Sr2HfSnO6 (C2/m) by r²SCAN → theoretical width of the largest electronic gap close to EF 4.936 eV, theoretical occupied-unoccupied gap 4.936 eV
alpha-Ta2C (11-20) (P-3m1), 4.6 Å film by GGA-PBEsol → workfunction 3.73 eV
SrPtAs (P6_3/mmc), neutral vacancy on the strontium sublattice, 24-atom cell, from the pure elements by GGA-PBE → defect formation enthalpy ΔHf 3.96 eV
InPbAl4 (P2/m) by GGA-PBE → theoretical band gap Eg 0.00 eV
half-Heusler TiPtGe (F-43m) by SevenNet-l3i5 (machine-learned potential) → volume per atom 17.9 Å³/atom
HfZrS4 (P-3m1), arsenic on the sulfur site (next to 3 Hf), under +1.5% of biaxial strain in the (0001) plane, 1 in 16 by PBE+D3(BJ) (remark: doubtful) → total spin moment per cell 0.307 μB, maximum atom-resolved spin moment 0.061 μB
alpha-cristobalite SiO2 (P4_12_12) by PET-OMAD-S (machine-learned potential) → volume per atom 14.9 Å³/atom; vs measured: volume 14.40 Å³/atom (338 K, diffraction)
IrPt3 (Pm-3m) by GGA-PBEsol → volume per atom 14.7 Å³/atom
thenardite (Na2SO4), (010) surface, 7.3 Å film by GGA-PBEsol → mean nearest-neighbour distance 1.723 Å, extent of the slab's atomic coordinates along the surface normal 6.636 Å, closest atom–atom distance 1.480 Å
W2MoSi6 (001) (C222), 13.3 Å film by GGA-PBE → mean nearest-neighbour distance 2.513 Å, extent of the slab's atomic coordinates along the surface normal 11.19 Å, closest atom–atom distance 2.444 Å
NaMnSb (P4/nmm) by GGA-PBEsol → maximum atom-resolved spin moment 3.574 μB; vs measured: ordered moment 4.08 μB (PbFCl type, for Mn, extrapolated to 0 K)
WMoSeTe3 (P3m1), neutral tungsten-on-molybdenum antisite, 24-atom cell, from the pure elements by GGA-PBE (remark: doubtful: it includes the strain energy of another functional's geometry) → defect formation enthalpy ΔHf 0.39 eV
CuAu-type NaBi by PBE+D3 → density of states within about 0.2 eV of the Fermi energy 0.383 states/eV per atom, ⟨vF⟩ 10.12 10⁵ m/s
Zr2IrAuSn2 (R3m), neutral vacancy on the gold sublattice, 24-atom cell by GGA-PBEsol → mean radial shift ⟨Δr⟩ of the defect's first neighbours (negative if inward) -0.126 Å, greatest distance moved by any host atom 0.198 Å
LiBSe2 (P3m1), (11-20) surface, 8.8 Å film by GGA-PBE → electron affinity 3.14 eV
Ta2NbGe6 (C222), silicon on the germanium site (next to 5 Ge, 3 Nb and 2 Ta), 16.7% Si by r²SCAN → density of states within about 0.4 eV of the Fermi energy 0.310 states/eV per atom
marcasite FeTe2 (Pnnm), (001) surface, 9.7 Å film by r²SCAN (remark: doubtful: so small a gap may close between the k-points) → theoretical band gap Eg 0.09 eV; vs measured: bulk FeTe2 (Pnnm): band gap 0.35 eV (electrical transport)
hexagonal Gd2O3 (0001) (P-3m1), 6.0 Å film by GGA-PBE → E_vac − E_VBM 5.86 eV
MgZn3Si4N8 (P1) by HSE (remark: doubtful: it includes the strain energy of another functional's geometry) → excess enthalpy over a mechanical mixture of Pna21 MgSiN2 and Pna21 ZnSiN2 -1.289 meV per atom
PdSn4 (Ccce) by r²SCAN → ΔHf -0.15 eV/atom; vs measured: formation enthalpy -135 kJ/mol
In2Al2AsSb3 (Pmm2), neutral arsenic-on-aluminum antisite (next to 2 As and 2 Sb), 32-atom cell, from the pure elements by GGA-PBE → defect formation enthalpy ΔHf 1.29 eV
Fe2TeSO8F2 (C2), neutral oxygen self-interstitial, 28-atom cell by GGA-PBE → total spin moment per cell 0.000 μB, maximum atom-resolved spin moment 4.117 μB
wurtzite CdS (10-10), 14.6 Å film by HSE06@PBE → theoretical direct band gap 2.198 eV; vs measured: bulk CdS (wurtzite, P63mc): band gap 2.42 eV (at Γ)
La2YScO6 (Cm), (010) surface, 7.5 Å film by HSE → E_vac − E_VBM 5.08 eV
Mo2SSe3 (P3m1), I substituting for S (site 2 of 2), 1 in 6 by PBE+D3(BJ) → a 3.253 Å, unit-cell parameter c 25.43 Å, average distance from the dopant site to its 3 nearest neighbors 2.775 Å, atomic volume change ΔΩ/Ω0 1.811 %
W4Ge3Si5 (Amm2), molybdenum on the tungsten site (next to 2 Ge and 8 Si), 8.33% Mo by GGA-PBEsol → density of states within about 0.4 eV of the Fermi energy 0.180 states/eV per atom
TiSn3S8 (R-3m) by PET-OMat-S (machine-learned potential) → GH 25.42 GPa, Young's modulus (Voigt–Reuss–Hill average) 62.24 GPa, elastic constant C11 75.55 GPa, elastic constant C12 21.03 GPa, elastic constant C13 16.51 GPa, elastic constant C33 79.12 GPa
Zr2Se3S3 (Pm), sheet, 1 layer by PBE0@PBE (remark: doubtful) → E_vac − E_VBM 6.02 eV
TaV3 (Fm-3m) by GGA-PBE (remark: doubtful: it includes the strain energy of another functional's geometry) → mixing energy relative to V and Ta in the Im-3m structure 44.43 meV per atom
TiSiN2O (P2_1) by DFT-LDA → bulk modulus B 104 GPa
KLaTi2O6 (I-42m), (100) surface, 5.5 Å film by GGA-PBE (remark: doubtful: it includes the strain energy of another functional's geometry) → surface formation energy 0.68 J m⁻²
LiZn (110) (Pm-3m), 12.9 Å film by GGA-PBEsol → surface formation energy 0.65 J m⁻²